DFT results

Crystal & Space group & Case & Theory & Remark & Result & lab value \\
\hline
orthorhombic Zn$_{2}$CdSSe$_{2}$ & Imm2 & - & DFT-HSE06 & - & lattice constant a 4.067 Å; lattice constant b 12.15 Å; lattice constant c 5.786 Å; density 5.030 g/cm³; mean distance to the nearest neighbour 2.423 Å; mean distance from Zn to its 4 nearest neighbours 2.443 Å & - \\
tetragonal SnMgZr$_{4}$ & I422 & - & DFT-PBEsol & - & formation energy -0.15 eV per atom & - \\
monoclinic PbSn$_{2}$S$_{2}$I$_{2}$ & C2/m & - & DFT-PBEsol & - & volume 33.2 Å³ per atom & - \\
YCoC2 & Amm2 & - & PBEsol+DMFT & - & largest lasting moment of a d shell in the paramagnet 0.147 μB; largest instantaneous moment of a d shell 1.426 μB; mass enhancement of the quasiparticles 1.266 & - \\
orthorhombic AgNi$_{5}$ & Cmmm & on the lattice of Ni5In & r2SCAN+rVV10 & - & density of states within about 0.2 eV of the Fermi level 1.267 states/eV per atom; spin polarisation near the Fermi level -76.42 %; largest spin moment on one atom 0.786 μB & - \\
orthorhombic In$_{5}$Al$_{3}$ & Amm2 & - & DFT-HSE06 & doubtful: the cell and its end members may not have kept one structure & energy of mixing from Al and In in the P63/mmc structure 151.6 meV/atom & - \\
chalcopyrite ZnGeP2 & I-42d & -1.5% biaxial strain in the (001) plane, other dimensions held & DFT-r2SCAN & - & calculated band gap 1.41 eV & unstrained ZnGeP2 (chalcopyrite, I-42d): band gap 2.2 eV (298 K) \\
rhombohedral HgCaSe$_{2}$ & R$\bar{3}$m & - & DFT-PBEsol & doubtful: the cell is unstable against strain in DFT & bulk modulus 64 GPa & - \\
tetragonal HgCu$_{2}$SiS$_{4}$ & I$\bar{4}$2m & - & DFT-PBEsol & - & formation energy -0.45 eV per atom & - \\
rhombohedral NiCoGe$_{4}$ & R$\bar{3}$m & at 5 GPa & DFT-PBEsol & - & density of states within about 0.2 eV of the Fermi level 0.305 states/eV per atom & - \\
orthorhombic Li$_{2}$NaSe$_{8}$S & Imm2 & - & DFT-PBEsol & - & formation energy -0.38 eV per atom & - \\
hexagonal MgCa$_{5}$ & P$\bar{6}$m2 & - & HSEsol+SOC & - & density of states within about 0.2 eV of the Fermi level 0.978 states/eV per atom & - \\
L12 FeNi$_{3}$ & Pm$\bar{3}$m & -1% uniaxial strain along [110] & DFT-HSE06 & - & magnetic moment 1.52 μB per atom & unstrained Fe0.25Ni0.75 (Pm-3m): saturation moment per atom 1.22 μB (single crystal, 300 K, atomically ordered, volume magnetization) \\
GaAlSeS & P3m1 & -1% biaxial strain in the (0001) plane & r2SCAN+rVV10 & - & calculated band gap 1.67 eV & - \\
orthorhombic SnLa$_{2}$Si$_{3}$Sb$_{2}$ & Fmmm & - & PET-OMat-S (machine-learned potential) & - & bulk modulus 62 GPa & - \\
trigonal Hg$_{3}$Mg$_{3}$Se$_{5}$Te & P3m1 & - & PET-OMAD-S (machine-learned potential) & without LO-TO splitting & highest zone-center phonon 286 cm⁻¹ & - \\
MoW3Se8 & P-6m2 & - & r2SCAN+rVV10 & - & calculated band gap 1.39 eV & - \\
monoclinic Ba$_{2}$H$_{2}$Br$_{3}$Cl & Pm & - & N12 & - & calculated band gap 4.90 eV & - \\
Ba2RhNbO6 & Fm-3m & - & DFT-r2SCAN & - & density 7.079 g/cm³; mean distance to the nearest neighbour 2.173 Å; lattice constant a 8.100 Å; mean distance from the Nb site to its 6 nearest neighbours 1.992 Å & - \\
wadsleyite (Mg$_{2}$SiO$_{4}$) & Imma & - & DFT-r2SCAN & without LO-TO splitting & highest zone-center phonon 945 cm⁻¹ & Mg2SiO4 (Fd-3m): highest zone-centre phonon 834 cm⁻¹ (Raman) \\
tetragonal TaTlK$_{2}$Se$_{4}$ & I$\bar{4}$2m & - & DFT-PBEsol & doubtful & hole mass (harmonic mean over directions) 0.833 m_e & - \\
hexagonal HfTiCAs & P6$_{3}$mc & on the lattice of TiNbCAs & DFT-PBEsol & - & density of states within about 0.2 eV of the Fermi level 0.605 states/eV per atom & - \\
monoclinic TiTe$_{3}$ & P2$_{1}$/m & - & r2SCAN+D3(BJ) & - & mean distance from Te to its 3 nearest neighbours 2.845 Å & - \\
orthorhombic Mo$_{5}$Ta & Cmmm & - & TPSS & - & density of states within about 0.2 eV of the Fermi level 0.514 states/eV per atom & - \\
BeZnS2 & Pmn21 & - & DFT-r2SCAN & - & energy relative to the P-4m2 structure -7.52 meV/atom & - \\
monoclinic Zn$_{3}$Cd$_{3}$S$_{2}$Te$_{4}$ & Cm & +1.5% biaxial strain in the (001) plane & r2SCAN+D3(BJ)-ATM & - & energy relative to the unstrained cell 3.652 meV/atom; mean in-plane stress, positive in tension 1.361 GPa & - \\
monoclinic ZrHfBr$_{8}$ & P2 & - & B3LYP+SOC & - & calculated smallest direct gap 4.370 eV & - \\
Mg2Sc2Cd3Zn & P-4m2 & - & HSE12s & - & density of states within about 0.2 eV of the Fermi level 0.328 states/eV per atom & - \\
Be5Pt & F-43m & - & rMGGAC & doubtful: the gap is so narrow that the bands may be crossed or inverted & calculated band gap 0.08 eV & - \\
monoclinic AlSiTe & C2/m & - & r2SCAN+rVV10 & - & volume 27.1 Å³ per atom & - \\
tetragonal NiLuSiN & P4/nmm & - & DFT-r2SCAN & - & calculated band gap 0.00 eV & - \\
tetragonal Cu$_{4}$Li$_{2}$Pt & I4/mmm & - & LDA (VWN) & - & density of states within about 0.2 eV of the Fermi level 0.272 states/eV per atom & - \\